DFT results

[WC] cubic HfCrRuAl (F4̄3m, no. 216), spins up-up-down-down: maximum local spin moment = 2.434 Bohr magnetons, E − E(FM start) = 166.2 meV per Cr atom
[HSE06 hybrid DFT] orthorhombic CuCrO₄ (Cmcm, no. 63): maximum local spin moment = 0.780 Bohr magnetons
[DFT-LDA] tetragonal TaMnIr₆ (P4/mmm, no. 123), spins parallel: maximum local spin moment = 2.725 Bohr magnetons
[PBEsol+U] monoclinic BaCuCrF₆ (C2, no. 5): maximum local spin moment = 2.871 Bohr magnetons
[r2SCAN meta-GGA] monoclinic ScMnCl₅ (C2/c, no. 15), spins up-down-up-down: maximum local spin moment = 4.272 Bohr magnetons, energy difference ΔE with respect to the FM-initialised solution = -1.810 meV per Mn atom
[HSE06 hybrid DFT] monoclinic V₃GaO₈ (Cm, no. 8), spins ferromagnetic: maximum local spin moment = 1.002 Bohr magnetons
[optB88-vdW+U+SOC] monoclinic GdTaO₄ (P2/c, no. 13): maximum local spin moment = 6.795 Bohr magnetons, maximum absolute site-resolved orbital moment m_orb = 0.009 Bohr magnetons
[PBE0] trigonal LaOsSbO₆ (P312, no. 149): maximum local spin moment = 1.659 Bohr magnetons
[DFT-LDA] CaReF6 (R-3): maximum local spin moment = 2.159 Bohr magnetons
[r2SCAN meta-GGA] rhombohedral AgNi₂IO₆ (R3, no. 146), +2% biaxial strain in the (0001) plane (remark: not the ground state): maximum local spin moment = 1.700 Bohr magnetons, elastic strain energy = 7.551 meV/atom, direction-averaged in-plane stress σip (positive for tension) = 5.187 GPa
[HSE06 hybrid DFT] rhombohedral MnSn₃O₈ (R3̄m, no. 166), on the lattice of MnPt3O8: maximum local spin moment = 3.088 Bohr magnetons, median optical excitation energy = 8.437 eV
[TASK] C6H6Cl6FeO9Ru2 (P-1), at 0.5 GPa: maximum local spin moment = 3.719 Bohr magnetons
[DFT (PBEsol)] tetragonal Cs₂FeBrF₆ (I4/mmm, no. 139), +1.2% uniaxial strain along [110]: maximum local spin moment = 4.048 Bohr magnetons, elastic strain energy = 0.205 meV/atom, applied uniaxial stress (σ > 0 for tension) = 0.475 GPa
[SOGGA] monoclinic Na₂FeGeS₄ (C2, no. 5), spins parallel: maximum local spin moment = 3.153 Bohr magnetons
[rVV10] PtNi3O6 (R3) (remark: not the ground state): maximum local spin moment = 1.375 Bohr magnetons
[SCAN] monoclinic CdMnS₂ (Cm, no. 8), +0.5% biaxial strain in the (100) plane: maximum local spin moment = 4.301 Bohr magnetons
[r2SCAN meta-GGA] K2BaIrO4 (I-4m2): maximum local spin moment = 1.669 Bohr magnetons
[HSE06+D3(BJ)] rhombohedral CuAgIrBr₆ (R3, no. 146), +2.4% biaxial strain in the (0001) plane: maximum local spin moment = 0.340 Bohr magnetons
[mBEEF] Rb2FeF5 (P4/mmm): maximum local spin moment = 4.236 Bohr magnetons; vs experimental value: Rb2FeF5 (Pnma): ordered moment 3.4 μB (for Fe, extrapolated to low temperature, non-collinear, neutron diffraction)
[HSE06 hybrid DFT] tetragonal Sr₂MnMoO₆ (I4/m, no. 87) (remark: doubtful): maximum local spin moment = 2.675 Bohr magnetons; vs experimental value: Sr2MnMoO6 (P21/c): ordered moment 4.17 μB (for Mn, 1.8 K, neutron powder diffraction)
[HSE06 hybrid DFT] MnCN2 (P-6m2), on the lattice of FeCN2: maximum local spin moment = 4.406 Bohr magnetons
[N12] CsVCl3 (P63/mmc), +0.5% biaxial strain in the (0001) plane (remark: doubtful: the run may have ended in a false, metastable or unconverged electronic or spin state): maximum local spin moment = 1.948 Bohr magnetons, elastic strain energy = -0.083 meV/atom, direction-averaged in-plane stress σip (positive for tension) = 0.188 GPa; vs experimental value: unstrained CsVCl3 (CsNiCl3 type, P63/mmc): ordered moment 1.9 μB (single crystal, for V, extrapolated to 0 K)
[r2SCAN+D3(BJ)-ATM] tetragonal SrVAlS₄ (P4/nbm, no. 125): maximum local spin moment = 1.769 Bohr magnetons
[mBJ] CuMnO2 (P-1), -2% uniaxial strain along [100]: maximum local spin moment = 3.549 Bohr magnetons; vs experimental value: unstrained CuMnO2 (triclinic, magnetically ordered, P-1): ordered moment 3.05 μB (powder, for Mn, earlier neutron diffraction)